DFT results

Ti3Cu2Pd [P4/mmm] (on the lattice of Ti3Ir2Pd) was studied in vdW-DF-cx, where its density of states within about 0.2 eV of the Fermi level equals 1.490 states/eV per atom.
Within LDA, orthorhombic AsTe₃ [Pmmm, orthorhombic] (on the lattice of SbTe3) (remark: doubtful) is found to have a density of states within about 0.2 eV of the Fermi level of 0.555 states/eV per atom and a mean Fermi velocity of 12.22 10⁵ m/s.
Within PBEsol, CsCl-type CoTi (+3% biaxial strain in the (110) plane) is found to have a density of states within about 0.2 eV of the Fermi level of 1.117 states/eV per atom, a mean Fermi velocity of 3.125 10⁵ m/s, a spin polarisation near the Fermi level of 15.95 %, a largest spin moment on one atom of 0.772 μB, an energy relative to the unstrained cell of 18.68 meV/atom and a mean in-plane stress, positive in tension of 7.051 GPa.
Within r2SCAN+D3(BJ)-ATM+SOC, delta-HfN (+1% biaxial strain in the (111) plane) is found to have a density of states within about 0.2 eV of the Fermi level of 0.290 states/eV per atom, a mean Fermi velocity of 11.01 10⁵ m/s, a Drude plasma energy (mean over directions) of 9.116 eV, a Drude plasma energy (in the basal plane) of 9.115 eV, a Drude plasma energy (along c) of 9.118 eV and a resistivity times mean free path, ρλ (mean over directions) of 6.899 10⁻¹⁶ Ω m². When HfN (Fm-3m) is measured, the plasma energy is 8.09 eV (film, 295 K, Drude-Lorentz fit to published optical spectra).
Within LAK, trigonal MoTaSiC₃ [P3m1, trigonal] is found to have a density of states within about 0.2 eV of the Fermi level of 0.452 states/eV per atom.
Within HSE06, monoclinic Nb₅Hf intermetallic [C2/m, monoclinic] (-1.5% uniaxial strain along [100]) is found to have a density of states within about 0.2 eV of the Fermi level of 1.101 states/eV per atom, an energy relative to the unstrained cell of 1.361 meV/atom and a uniaxial stress, positive in tension of -1.968 GPa.
Within r2SCAN+SOC, Sc3Zn2Cd [P4/mmm] (on the lattice of Sc3Zn2In) is found to have a density of states within about 0.2 eV of the Fermi level of 0.791 states/eV per atom.
rhombohedral LaPtPdIn intermetallic [R3m, rhombohedral] was studied in LAK, where its density of states within about 0.2 eV of the Fermi level equals 0.509 states/eV per atom and its mean Fermi velocity equals 5.606 10⁵ m/s.
Within PBEsol, 211 MAX phase AlTi₂C is found to have a density of states within about 0.2 eV of the Fermi level of 0.333 states/eV per atom.
Within BLYP, rhombohedral vanadium molybdenum carbide VMoC₂ [R3m, rhombohedral] (on the lattice of TiMoC2) is found to have a density of states within about 0.2 eV of the Fermi level of 0.604 states/eV per atom and a mean Fermi velocity of 3.088 10⁵ m/s.
Within vdW-DF3-opt1, rhombohedral scandium nitride Sc₅N₄ [R3̄m, rhombohedral] is found to have a density of states within about 0.2 eV of the Fermi level of 0.284 states/eV per atom.
tetragonal calcium zirconium phosphide CaZrP [P4/nmm, tetragonal] was studied in r2SCAN+rVV10, where its density of states within about 0.2 eV of the Fermi level equals 0.272 states/eV per atom.
A15 IrV₃ [Pm3̄n, cubic] (+3.6% biaxial strain in the (111) plane) was studied in LDA, where its density of states within about 0.2 eV of the Fermi level equals 0.756 states/eV per atom.
Ti3Mo3AgCu [R3] was studied in N12, where its density of states within about 0.2 eV of the Fermi level equals 1.099 states/eV per atom.
Within v2-sregTM, orthorhombic ZrSi₂CGe₂ [Imm2, orthorhombic] (+1.5% biaxial strain in the (100) plane) is found to have a density of states within about 0.2 eV of the Fermi level of 0.317 states/eV per atom.
Within PBEsol, Y6SnGeC2 [Fm-3m] is found to have a density of states within about 0.2 eV of the Fermi level of 0.407 states/eV per atom.